Computed values

Al2AuLi (space group #225) by r2SCAN meta-GGA → atomic volume 14.9 Å^3/atom
Ni22Ge7Se4 (space group Amm2) by r2SCAN+rVV10 → atomic volume 13.2 Å^3/atom
Ca7O24Os4Y5 (space group #1) by r2SCAN meta-GGA → atomic volume 12.8 Å^3/atom
AsGe (space group #36) by r2SCAN meta-GGA → atomic volume 26.6 Å^3/atom
Ni3CdN (space group Pm-3m) by r2SCAN meta-GGA → atomic volume 11.1 Å^3/atom [experiment: volume 11.40 Å³/atom (diffraction)]
Cd3MgTe4 (space group #121) by r2SCAN+rVV10 → atomic volume 34.3 Å^3/atom
Al4GaGeTi2 (space group #12) by r2SCAN meta-GGA → atomic volume 15.5 Å^3/atom
MoPt2 (space group #10) by r2SCAN meta-GGA → atomic volume 15.2 Å^3/atom [experiment: MoPt2 (Immm): volume 15.06 Å³/atom (diffraction)]
W2GaGeSi2 (space group Aem2) by r2SCAN meta-GGA → atomic volume 14.3 Å^3/atom
Ge2Sb2Y5 (space group #64) by r2SCAN+rVV10 → atomic volume 26.3 Å^3/atom
inverse perovskite Ba3GeO (space group #62) by r2SCAN+rVV10 → atomic volume 30.5 Å^3/atom
Ge2Sr5 (space group #15) by r2SCAN meta-GGA → atomic volume 38.1 Å^3/atom
La3Cu2Sb4 (space group I-42d) by r2SCAN meta-GGA → atomic volume 26.5 Å^3/atom
O5Ta2 (space group #141) by r2SCAN meta-GGA → atomic volume 13.8 Å^3/atom [experiment: O5Ta2 (Pmmm): volume 12.73 Å³/atom (diffraction)]
O22P6PbSb2 (space group #148) by r2SCAN+rVV10 → atomic volume 13.1 Å^3/atom
GaO (space group #194) by rev-vdW-DF2 → atomic volume 13.2 Å^3/atom
Ni6Si6Y (space group #117) by r2SCAN meta-GGA → atomic volume 12.6 Å^3/atom
Cs2Na2Bi2TeS3 (space group Pc) by r2SCAN+rVV10 → atomic volume 34.9 Å^3/atom
SnF2 (space group I4mm) by r2SCAN meta-GGA → atomic volume 18.9 Å^3/atom [experiment: SnF2 (P212121): volume 18.11 Å³/atom (diffraction)]
BaNbF7 (space group Pa-3) by r2SCAN meta-GGA → atomic volume 13.5 Å^3/atom
Hf2Co (space group Fd-3m) by r2SCAN meta-GGA → atomic volume 17.8 Å^3/atom
BiSe3Sn (space group #11) by r2SCAN+rVV10 → atomic volume 27.7 Å^3/atom
Al4PtRh (space group #123) by r2SCAN meta-GGA → atomic volume 16.8 Å^3/atom
AgCuReCl6 (space group P21) by r2SCAN+rVV10 → atomic volume 22.5 Å^3/atom
Al6Ni3Os2 (space group #71) by r2SCAN meta-GGA → atomic volume 13.3 Å^3/atom
Pd4PtZnI (space group P4/mmm) by r2SCAN meta-GGA → atomic volume 17.5 Å^3/atom
MoP2Re (space group #26) by revTPSS → atomic volume 13.8 Å^3/atom
ClFeMoO4 (space group #129) by r2SCAN+U+rVV10 → atomic volume 16.1 Å^3/atom [experiment: volume 16.24 Å³/atom (diffraction)]
Mo2O8SmTl (space group #126) by r2SCAN meta-GGA → atomic volume 15.5 Å^3/atom
AlGeSi2W2 (space group #39) by r2SCAN meta-GGA → atomic volume 14.2 Å^3/atom
HgIn4Te2Se (space group P2/m) by r2SCAN+rVV10 → atomic volume 27.6 Å^3/atom
C4Nb3Ta5 (space group #156) by r2SCAN meta-GGA → atomic volume 13.9 Å^3/atom